Simulation summary

trigonal In2AlP3 in #164 by GGA-PBEsol -> DOS within ~0.2 eV of EF 0.474 states/eV per atom
trigonal Ga3AsP2 in #156 by GGA-PBEsol -> theoretical band gap 1.2 eV
CaCu5-type ThIr5 by GGA-PBEsol -> V/N 17 A^3/atom [experiment: volume = 17.51 Å³/atom (diffraction)]
Pb2ZrSnO6 in Fm-3m by r²SCAN -> CBM effective mass 0.30 m0
Sb2Se3 in C2/m by HSE03 (remark: doubtful: the step to a band edge, which was taken from another method's bands, may not hold here) -> theoretical Eg^dir 0.416 eV [experiment: Sb2Se3 (orthorhombic, Pnma): smallest direct gap = 1.17 eV (298 K)]
zinc-blende ZnS by LDA -> Voigt–Reuss–Hill shear modulus 36.93 GPa, modulus of elasticity (Hill average) 96.85 GPa, elastic constant C11 115.6 GPa, elastic constant C12 70.58 GPa, elastic constant C44 51.42 GPa [experiment: shear modulus = 30.9 GPa (isotropic average of measured elastic constants), Young's modulus = 74.5 GPa (Cleartran grade), C11 = 100 GPa (sphalerite, single crystal, 298 K), C12 = 64.4 GPa (zincblende), C44 = 46.2 GPa (cubic ZnS structure)]
hexagonal PbGe2C in #187 by PET-OMAD-S (machine-learned potential) -> bulk modulus B 68 GPa
orthorhombic ordered In0.5Al0.5As0.25Sb0.75 in #25, constrained to the In2Al2PSb3 lattice by GGA-PBE -> average nearest-neighbour interatomic distance 2.636 Å, average nearest-neighbor distance at the 4-coordinate As site 2.602 Å
hexagonal BaTiIr6Si4 in #191 by GGA-PBEsol (remark: doubtful) -> DOS within ~0.4 eV of EF 0.518 states/eV per atom, maximum local spin moment 0.692 μB
tetragonal PtCoNi2Si8 in #99 by PET-OMat-S (machine-learned potential) -> bulk modulus B 147 GPa
tetragonal CoNiSi2 in #123 by GGA-PBEsol -> V/N 11 A^3/atom
cubic AlCu in #221 by GGA-PBE -> formation enthalpy -0.1 eV per atom [experiment: AlCu (C2/m): formation enthalpy = -9.8 kcal/mol (298 K)]
MgCdHgSe3 in P3m1, +0.8% biaxial strain in the (11-20) plane by PBEsol+D3(BJ) -> hole effective mass (harmonic mean over directions) 0.140 m0
Pb3Hg3STe5 in Pmmm by WC -> theoretical band gap 0.0 eV
trigonal MnPtSe2 in #164, constrained to the MnPtTe2 lattice by SCAN -> magnetization M 0.0 Bohr magnetons per atom
monoclinic Pd3Co3Si2Ge in #6, shear strain of +6.75% between the [001] and [010] directions by optB88-vdW -> magnetization M 0.2 Bohr magnetons per atom